{"compound": "AgMnPO5", "space_group": "P-1", "method": "MACE-MPA-0 (machine-learned potential)", "bulk modulus K [GPa]": 43}
{"compound": "Ba4Co4SiGe3", "space_group": "I4mm, No. 107", "system": "+1% biaxial strain parallel to (001)", "method": "PET-OMAD-S (machine-learned potential)", "mean atomic volume [Å^3/atom]": 26.5}
{"compound": "8H-ZnS", "space_group": "P63mc", "system": "-1.2% biaxial strain in the (11-20) plane", "method": "r2SCAN+D4", "calculated minimum direct band gap [eV]": 2.681, "experiment": "unstrained ZnS (8H, P63mc): band gap 3.83 eV"}
{"compound": "InAl4PSb4", "space_group": "I-4, No. 82", "method": "HSE06 hybrid DFT", "mean atomic volume [Å^3/atom]": 28.2}
{"compound": "MnFe2CoNi", "space_group": "Fmm2, No. 42", "system": "+2% strain along [010], no Poisson relaxation", "method": "vdW-DF2", "total magnetic moment per atom [μ_B/atom]": 1.42}
{"compound": "TaMoN", "space_group": "P4/nmm, No. 129", "system": "uniaxial strain ∥ [001]: +2%", "method": "r2SCAN meta-GGA", "lattice parameter a [angstrom]": 3.068, "c-axis length [angstrom]": 7.986, "mass per unit volume [g/cc]": 12.86, "mean NN distance [angstrom]": 2.207, "shortest bond length from N to its first coordination sphere [angstrom]": 2.197, "distance from N to its farthest first-shell neighbor [angstrom]": 2.318, "experiment": "unstrained TaMoN (Z phase, filled θ-CuTi type, P4/nmm): a = 3.081, c = 7.8 Å"}
{"compound": "HfVPtS6", "space_group": "Cm", "method": "r2SCAN meta-GGA", "maximum local spin moment [Bohr magnetons]": 1.192}
{"compound": "GaAlTe2", "space_group": "P-6m2", "method": "HSE06+D3", "elastic constant C33 [GPa]": 18.10, "elastic constant C44 [GPa]": 5.63, "VRH Poisson's ratio": 0.226}
{"compound": "Li2MgPbS4", "space_group": "I-4", "method": "BLYP", "harmonic mean of the directional hole effective masses [m₀]": 0.673}
{"compound": "KNaZn3O4", "space_group": "Cm", "system": "+1.5% biaxial strain in the (001) plane", "method": "r2SCAN meta-GGA", "remark": "doubtful", "harmonic mean of the directional hole effective masses [m₀]": 1.321}
{"compound": "tin(II) selenide (SnSe)", "space_group": "P21/m, No. 11", "system": "-3% strain along [100], no Poisson relaxation", "method": "rVV10", "calculated Eg [eV]": 0.28, "experiment": "unstrained SnSe (orthorhombic (GeS-type, Pnma)): band gap 0.99 eV (single crystal, 20 K, x-polarised optical absorption)"}
{"compound": "Ba2PbTiO6", "space_group": "Fm-3m, No. 225", "system": "+3% biaxial strain parallel to (001)", "method": "DFT (PBEsol)", "remark": "doubtful", "harmonic mean of the directional hole effective masses [m₀]": 1.211}
{"compound": "cubic CaSiO3 perovskite", "space_group": "Pm-3m", "system": "-2.25% biaxial strain in the (001) plane, other dimensions held", "method": "r2SCAN meta-GGA", "calculated minimum direct band gap [eV]": 6.614}
{"compound": "Hf5Bi4", "space_group": "I4/m, No. 87", "system": "+0.8% biaxial strain parallel to (001)", "method": "MACE-MPA-0 (machine-learned potential)", "mean atomic volume [Å^3/atom]": 26.2}
{"compound": "C4H7I2NS2", "space_group": "Cc, No. 9", "system": "pressurized to 5 GPa", "method": "MS-PBEl", "remark": "doubtful", "conduction-band effective mass [m₀]": 5.09}
{"compound": "KCuC2", "space_group": "P4/mmm", "method": "HSE06 hybrid DFT", "mean atomic volume [Å^3/atom]": 23.2, "experiment": "KCuC2 (P42/mmc): volume 22.92 Å³/atom (diffraction)"}
{"compound": "CaGa4O7", "space_group": "C2/c, No. 15", "system": "uniaxial strain ∥ [100]: +0.8%", "method": "MACE-MPA-0 (machine-learned potential)", "strain-induced change in total energy [meV/atom]": 0.247, "axial stress under uniaxial loading (tensile positive) [GPa]": 0.697}
{"compound": "Hf3PtS6Se2", "space_group": "C2/m, No. 12", "method": "HSE06 hybrid DFT", "calculated Eg [eV]": 1.32}
{"compound": "FePtPdMn", "space_group": "I-4m2, No. 119", "method": "OFR2", "total magnetic moment per atom [μ_B/atom]": 0.14}
{"compound": "Ag2P2O7", "space_group": "C2/m", "method": "DFT (PBEsol)", "mean atomic volume [Å^3/atom]": 12.7}
{"compound": "Hf3Pt", "space_group": "Pm-3n, No. 223", "method": "TPSS", "DOS within ~0.2 eV of EF [states/eV per atom]": 1.109}
{"compound": "PbGe3SSe3", "space_group": "Cm, No. 8", "method": "r2SCAN meta-GGA", "remark": "doubtful: it relaxed to a cell whose proportions differ from the given one's by over 8%", "lowest zone-center optical phonon frequency (negative if imaginary) [cm⁻¹]": 52.31}
{"compound": "Lu2AuCu", "space_group": "Pmc21, No. 26", "method": "DFT (PBEsol)", "formation energy from the elements [eV atom⁻¹]": -0.55}
{"compound": "Y7LuC3N", "space_group": "R3m", "system": "at 3 GPa", "method": "HSE06 hybrid DFT", "DOS within ~0.4 eV of EF [states/eV per atom]": 0.463}